formula & space group & system & theory & remark & result & lab value \\
\hline
pyrochlore Y2Ti2O7 & - & gap: HSE06, wavelength: 589, thickness: 500 & r2SCAN with independent particles and HSE06's gap, where absorption reaches 1 per μm & - & optical absorption edge taken at α = 1 μm⁻¹ 4.52 eV & - \\
Ba8InRh7F40 & P-1 & (1-10) surface & r2SCAN meta-GGA & - & surface energy σ 0.22 J/m2 & - \\
Sc3Bi2Te & I4/mmm, No. 139 & - & r2SCAN meta-GGA & - & E_form -1.00 eV per atom & - \\
Ba16Ag8Sc7AlO32 & I4/mmm, No. 139 & - & r2SCAN meta-GGA & - & E_form -2.70 eV per atom & - \\
ThNb2O7 & C2/m, No. 12 & - & r2SCAN meta-GGA & - & magnetic moment 0.00 μB/atom & - \\
MgHg2Te2S & Cmc21, No. 36 & - & HSE06 hybrid DFT & - & calculated bandgap 1.20 eV & - \\
BaMo3Se3 & P63/m, No. 176 & - & r2SCAN meta-GGA & - & E_form -0.98 eV per atom & - \\
spinel Y2MgTe4 (1 0 0) & - & - & r2SCAN meta-GGA & may be polar & surface energy σ 0.52 J/m2 & - \\
AlSb & - & - & HSE06 hybrid DFT & - & calculated minimum vertical gap between the valence and conduction bands 2.24 eV; calculated band gap in the presence of spin-orbit coupling 1.55 eV & smallest direct gap 2.22 eV (single crystal, 300 K, p-type, electroreflectance), band gap 1.6 eV (sphalerite, 298 K) \\
Sr2Pt4In3 & Cmce, No. 64 & metal: Sr & r2SCAN meta-GGA & - & reduction limit V_red (vs. Sr) 0.64 V; Sr capacity of the first reduction step 19 mAh/g; anodic limit vs. Sr 0.78 V; Sr capacity of the first oxidation step 19 mAh/g & - \\
MgNi2Bi4 & Cmcm, No. 63 & - & HSE06 with spin-orbit coupling & - & calculated bandgap 0.00 eV & - \\
Ni2GeO4 & Fd-3m, No. 227 & - & r2SCAN+U & - & density 6.03 g/cm³; signed distance to the hull of all other phases (positive above) -49 meV/atom & - \\
ScHf6N & C2/c & - & r2SCAN+rVV10 & - & elongation of the Wulff shape 1.03; Wulff shape flatness 1.031; dominant facet family's share of the equilibrium crystal shape (ECS) area 16 %; average surface energy of the equilibrium crystal shape 2.23 J/m2; 5 nm particle formation energy -0.186 eV per atom; particle sphericity from the Wulff construction 0.96 & - \\
Ni3Pd4 & C2/m & (111) surface & r2SCAN meta-GGA & - & surface energy σ 1.77 J/m2 & - \\
β-GaS & - & - & HSE06 hybrid DFT & - & calculated minimum vertical gap between the valence and conduction bands 2.71 eV; calculated band gap in the presence of spin-orbit coupling 2.40 eV & smallest direct gap 3.05 eV (hexagonal), band gap 2.5 eV \\
Ce3P2Te & P-3m1, No. 164 & - & r2SCAN meta-GGA & - & volume per atom 28.6 Å³/atom & - \\
YPdAu & Cmcm & - & r2SCAN meta-GGA & - & volume per atom 20.2 Å³/atom & - \\
Th3Sn2N2 & C2/m & - & r2SCAN+rVV10 & - & density 9.25 g/cm³; signed distance to the hull of all other phases (positive above) -43 meV/atom; cohesive energy 6.45 eV per atom; DOS at the Fermi level 0.16 per eV per atom & - \\
scheelite-type CaMoO4 & I41/a & - & r2SCANh & - & calculated bandgap 4.73 eV & band gap 3.79 eV (tetragonal scheelite, powder, UV-vis diffuse reflectance) \\
Bi4Si3O12 (1 1 0) & I-43d, No. 220 & - & r2SCAN meta-GGA & - & E_vac − E_VBM 6.50 eV & - \\
Cu15AgGa4 & P4/mmm & - & r2SCAN meta-GGA & - & magnetic moment 0.00 μB/atom & - \\
ThIrP & I41md, No. 109 & - & r2SCAN meta-GGA & - & elongation of the Wulff shape 1.14; Wulff shape flatness 1; dominant facet family's share of the equilibrium crystal shape (ECS) area 65 %; average surface energy of the equilibrium crystal shape 1.364 J/m2; 5 nm particle formation energy -1.180 eV per atom; particle sphericity from the Wulff construction 0.92 & - \\
TeS2 & R-3m & interstitial Na & a hydrogen-like model (on r2SCAN+rVV10's band mass) & a hydrogen-like estimate & donor CTL below the CB minimum 0.00 eV; ionization energy of the deepest defect level, measured from the nearer band edge 0.00 eV & - \\
K3AuSn4 & Pmmn, No. 59 & H in an interstitial position & the study of a defect (r2SCAN, against HSE06's band edges) & - & formation energy of the defect with the Fermi level at mid-gap, under growth conditions that favour it 1.25 eV & - \\